First-principles data

CrFeCoGa (F-43m, cubic), with the lattice vectors of CrFeCoSi
functional: GGA-PBEsol
remark: doubtful; without LO-TO splitting
highest-frequency Γ mode without LO–TO splitting: 328 1/cm

CNH6F (R3m, rhombohedral), +1.5% biaxial strain parallel to (0001), zero out-of-plane strain
functional: PBEsol+D3(BJ)
remark: without LO-TO splitting
highest-frequency Γ mode without LO–TO splitting: 3013 1/cm

In5P2As3 (I-4m2), on the lattice of In5P2Sb3
functional: MACE-MPA-0 (machine-learned potential)
remark: without LO-TO splitting
highest-frequency Γ mode without LO–TO splitting: 257 1/cm

β-arsenic tritelluride, ε_[0001] = -3%, uniaxial
functional: CHGNet 0.3.0+D3(BJ) (machine-learned potential)
remark: without LO-TO splitting
highest-frequency Γ mode without LO–TO splitting: 196 1/cm
lab value: unstrained As2Te3 (R-3m): highest zone-centre phonon = 198.3 cm⁻¹ (powder, 295 K, Raman scattering)

BeZn2CdTe4 (P-42m, tetragonal)
functional: PET-OMAD-S+D3(BJ) (machine-learned potential)
remark: without LO-TO splitting
highest-frequency Γ mode without LO–TO splitting: 453 1/cm

CdGaAlSSe3 (P1), +2% biaxial strain in the (001) plane, other dimensions held
functional: r²SCAN
remark: without LO-TO splitting
highest-frequency Γ mode without LO–TO splitting: 402 1/cm

CoIr2Si6 (P-3m1, trigonal)
functional: PET-OMat-S (machine-learned potential)
remark: without LO-TO splitting
highest-frequency Γ mode without LO–TO splitting: 360 1/cm

Sr2TeI2 (R-3m, rhombohedral)
functional: DFT-LDA
remark: without LO-TO splitting
highest-frequency Γ mode without LO–TO splitting: 156 1/cm

CsKH2I4 (I422, tetragonal), under 0.5 GPa
functional: r²SCAN
remark: without LO-TO splitting
highest-frequency Γ mode without LO–TO splitting: 780 1/cm

BaSr2Tl3Sn3H3 (R3, rhombohedral)
functional: GGA-PBEsol
remark: without LO-TO splitting
highest-frequency Γ mode without LO–TO splitting: 936 1/cm

MnIr2Ga (Fm-3m, cubic)
functional: r²SCAN
remark: without LO-TO splitting
highest-frequency Γ mode without LO–TO splitting: 255 1/cm

TiSi3C4 (Amm2, orthorhombic)
functional: GGA-PBEsol
remark: without LO-TO splitting
highest-frequency Γ mode without LO–TO splitting: 806 1/cm

LiCuGa2Se2S2 (C2, monoclinic), (010) biaxial strain, ε = +1.2%
functional: GGA-PBEsol
remark: without LO-TO splitting
highest-frequency Γ mode without LO–TO splitting: 397 1/cm

L12 CrNi3 (Pm-3m, cubic)
functional: GGA-PBEsol
remark: without LO-TO splitting
highest-frequency Γ mode without LO–TO splitting: 288 1/cm

rutile germania, +6.75% [001]/[110] shear strain
functional: HSE
remark: without LO-TO splitting
highest-frequency Γ mode without LO–TO splitting: 872 1/cm
lab value: unstrained GeO2 (rutile-type, P42/mnm): highest zone-centre phonon = 873 cm⁻¹ (300 K, micro-Raman spectroscopy)

MgScCuZn (F-43m, cubic)
functional: SevenNet-l3i5 (machine-learned potential)
remark: without LO-TO splitting
highest-frequency Γ mode without LO–TO splitting: 237 1/cm